1. B3 MgTe: DFT (PBE) Poisson's ratio (Hill average) 0.337, longitudinal speed of sound in a polycrystal 3.728 km/s, transverse speed of sound in a polycrystal 1.849 km/s, elastic Debye temperature 189.9 K
2. Ge: DFT (PBE) Poisson's ratio (Hill average) 0.204, Vickers hardness (empirical estimate) 6.578 GPa, longitudinal speed of sound in a polycrystal 4.846 km/s, transverse speed of sound in a polycrystal 2.954 km/s, elastic Debye temperature 336.0 K [experiment: Poisson's ratio = 0.207 (isotropic average of measured elastic constants), Knoop hardness = 7.65 GPa, longitudinal speed of sound = 5.41 km/s, transverse speed of sound = 3.26 km/s, Debye temperature = 366 K (cubic, 300 K)]
3. K2PtCl6-type Rb2ZrCl6: r2SCAN meta-GGA Poisson's ratio (Hill average) 0.271, longitudinal speed of sound in a polycrystal 2.900 km/s, transverse speed of sound in a polycrystal 1.625 km/s, elastic Debye temperature 174.5 K
4. Cs2Te in No. 225: DFT (PBE) Poisson's ratio (Hill average) 0.274, longitudinal speed of sound in a polycrystal 2.191 km/s, transverse speed of sound in a polycrystal 1.222 km/s, elastic Debye temperature 102.9 K
5. ZnTe in F-43m: r2SCAN meta-GGA Poisson's ratio (Hill average) 0.278, longitudinal speed of sound in a polycrystal 3.861 km/s, transverse speed of sound in a polycrystal 2.140 km/s, elastic Debye temperature 232.8 K [experiment: Poisson's ratio = 0.3 (isotropic average of measured elastic constants), longitudinal speed of sound = 3.8 km/s (298 K), Debye temperature = 223 K (zincblende, from elastic constants, low-temperature limit)]
6. Ni3Si in No. 221: PW91 Poisson's ratio (Hill average) 0.293, longitudinal speed of sound in a polycrystal 6.633 km/s, transverse speed of sound in a polycrystal 3.589 km/s, elastic Debye temperature 539.3 K
7. Sn2PbSi5 in No. 111: r2SCAN meta-GGA Poisson's ratio (Hill average) 0.230, longitudinal speed of sound in a polycrystal 5.140 km/s, transverse speed of sound in a polycrystal 3.045 km/s, elastic Debye temperature 340.1 K
8. cubic perovskite TlGeI3: DFT-LDA Poisson's ratio (Hill average) 0.281, longitudinal speed of sound in a polycrystal 2.751 km/s, transverse speed of sound in a polycrystal 1.518 km/s, elastic Debye temperature 151.3 K
9. cubic SrZrO3 in No. 221: r2SCAN meta-GGA Poisson's ratio (Hill average) 0.254, longitudinal speed of sound in a polycrystal 7.515 km/s, transverse speed of sound in a polycrystal 4.314 km/s, elastic Debye temperature 587.8 K [experiment: SrZrO3 (Pnma): Poisson's ratio = 0.25]
10. AlF3 in Pm-3m: BLYP Poisson's ratio (Hill average) 0.236, longitudinal speed of sound in a polycrystal 8.300 km/s, transverse speed of sound in a polycrystal 4.878 km/s, elastic Debye temperature 693.8 K
11. CoRuAl2 in Fm-3m: r2SCAN meta-GGA Poisson's ratio (Hill average) 0.244, longitudinal speed of sound in a polycrystal 7.255 km/s, transverse speed of sound in a polycrystal 4.220 km/s, elastic Debye temperature 603.4 K
12. TiBiO3 in No. 221: DFT-LDA Poisson's ratio (Hill average) 0.380, longitudinal speed of sound in a polycrystal 5.744 km/s, transverse speed of sound in a polycrystal 2.530 km/s, elastic Debye temperature 372.6 K
13. rock-salt ZnO: PBE+D3(BJ) (remark: doubtful) Poisson's ratio (Hill average) 0.329, longitudinal speed of sound in a polycrystal 6.269 km/s [experiment: ZnO (P63mc): longitudinal speed of sound = 6350 m/s; ZnO (wurtzite, P63mc): Poisson's ratio = 0.353 (Voigt average from measured single-crystal stiffnesses)]
14. AuCu3-type YTl3 in Pm-3m: DFT (PBEsol) Poisson's ratio (Hill average) 0.342, longitudinal speed of sound in a polycrystal 2.744 km/s, transverse speed of sound in a polycrystal 1.345 km/s, elastic Debye temperature 153.2 K
15. cubic SrTiO3 in No. 221: DFT (PBE) Poisson's ratio (Hill average) 0.236, longitudinal speed of sound in a polycrystal 7.954 km/s, transverse speed of sound in a polycrystal 4.673 km/s, elastic Debye temperature 669.9 K [experiment: Poisson's ratio = 0.232 (bulk), longitudinal speed of sound = 8.029 km/s (perovskite, 298 K, Hill average of single-crystal elastic constants, ultrasonic pulse), transverse speed of sound = 4.77 km/s (perovskite, isotropic aggregate value), Debye temperature = 689.6 K (perovskite, 298 K, from elastic constants, from room-temperature elastic constants)]
16. Li in Im-3m, started as bcc: r2SCAN meta-GGA Poisson's ratio (Hill average) 0.353 [experiment: Poisson's ratio = 0.36 (bcc)]